First-principles data

In the lab, unstrained KSbO3 (R-3) shows a volume of 15.11 Å³/atom (diffraction). Within PBEsol, KSbO3 (Pnma) (+2.4% biaxial strain in the (100) plane) is found to have a mean atomic volume of 13 A^3/atom.
As measured, unstrained GeS2 (I-42d) has a volume of 22.88 Å³/atom (diffraction). tetragonal germanium disulfide (I-42d) (biaxially strained by -1% in the (110) plane) was studied in PBEsol, where its mean atomic volume equals 23 A^3/atom.
rubidium lanthanum copper oxide (RbLaCuO3) (Imm2) (under 8 GPa pressure) was studied in MACE-MPA-0 (machine-learned potential), where its mean atomic volume equals 15 A^3/atom.
MoGeO4 (Cmmm) was studied in SevenNet-0 (machine-learned potential) (remark: doubtful: it relaxed to a cell whose proportions differ from the given one's by over 8%), where its mean atomic volume equals 11 A^3/atom.